Computed values

* K₂WO₄ [C2/m]: r2SCAN meta-GGA modulus of rigidity (G) 10 GPa, Young's modulus of elasticity 27 GPa
* HfZrO2S2 [Pmma]: HSE06 hybrid DFT heat of formation -2.66 eV per atom
* La2Rh2Au [Cmmm]: r2SCAN meta-GGA ρ 9.73 g cm⁻³, ΔE vs. competing phases 8 meV/atom, atomisation energy per atom 5.23 eV per atom, density of states at the Fermi level 0.55 per eV per atom
* ZnAl6As4Se2S2 [I-4m2]: r2SCAN+rVV10 average volume per atom 22.8 Å³/atom
* GaO [Pnnm], (100) surface, on: cation: r2SCAN meta-GGA (remark: with the H2O split) energy change upon H₂O adsorption on a metal or metalloid ion -1.43 eV, adsorption energy difference (H₂O minus NH₃) at a metal or metalloid cation site -0.25 eV
* ZrTiGe [P4/nmm], ISPIN = 1: r2SCAN meta-GGA average volume per atom 18.1 Å³/atom
* Si₅C₅H₂ [Cmc2₁]: r2SCAN+rVV10 ρ 2.81 g cm⁻³, ΔE vs. competing phases 23 meV/atom, atomisation energy per atom 5.88 eV per atom
* RaSn₂O₅ [P2₁/c]: HSE06 hybrid DFT calculated energy gap 4.01 eV
* rhombohedral double perovskite Ba₂BiTaO₆(112̄0) surface, alt. termination: r2SCAN meta-GGA (remark: may be polar) surface energy γ 1.19 J m-2
* NdMnTi₂O₆ [P4₂/nmc]: r2SCAN meta-GGA (remark: 4f levels left out) calculated energy gap 0.00 eV
* MnP-type NiSi [Pnma], (111) surface, no spin: DFT (PBEsol) electron work function 4.76 eV; vs measured: NiSi (Pnma): work function 4.84 eV
* LaCuSi [I4₁md]: r2SCAN meta-GGA modulus of rigidity (G) 40 GPa, Young's modulus of elasticity 105 GPa
* PdCu3 [P63/mmc]: r2SCAN meta-GGA average volume per atom 12.4 Å³/atom; vs measured: PdCu3 (P4/mmm): volume 12.50 Å³/atom (diffraction)
* KZnP [P6₃/mmc]: the study of doping limits (r2SCAN+rVV10, against HSE06's band edges) p-type doping limit relative to the valence band maximum -0.98 eV, E_C − E_F at the n-type doping limit -0.39 eV
* LiCd₂Zn₂AlS₆ [I4̄2d], substitutional P on the S site (PS): r2SCAN+rVV10, against HSE06's band edges depth of the defect's deepest level from the nearer band edge 1.25 eV, acceptor energy level E_A measured from the top of the valence band 1.25 eV, classical carrier capture barrier ΔE_b 2.00 eV, acceptor-related emission peak energy 1.74 eV
* Ti₂NbN₄(0001) surface [P3̄m1]: r2SCAN meta-GGA (remark: on (0001), O next to Ti, H to N) H₂O dissociated-state energy with the fragments next to each other (r2SCAN meta-GGA) -1.29 eV
* RbNbSe₂(0001) surface [P6₃/mmc]: r2SCAN+rVV10 electron work function 2.08 eV
* AuScO₂ [R3̄m]: HSE06 hybrid DFT calculated E_g (direct) 2.95 eV
* CsAlAs₂Se₅ [P1]: HSE06 hybrid DFT calculated energy gap 2.54 eV
* ScAlO₃ [P6₃/mmc]: r2SCAN meta-GGA bulk modulus 211 GPa; vs measured: ScAlO3 (GdFeO3-type perovskite, Pnma): bulk modulus 218 GPa (isothermal, from high-pressure compression)
* KCoP₂O₇ [P2₁/c]: r2SCAN+U average volume per atom 13.0 Å³/atom
* Fe₃Te₄(1 1 1) surface [Fd3̄m]: r2SCAN meta-GGA electron work function 5.15 eV
* CsGaTiGeO6 [C2]: r2SCAN meta-GGA heat of formation -2.33 eV per atom
* Sr₂NiNbO₆ [I4/m]: r2SCAN+U (remark: the crystal is unstable) O₂ release energy 0.96 eV per molecule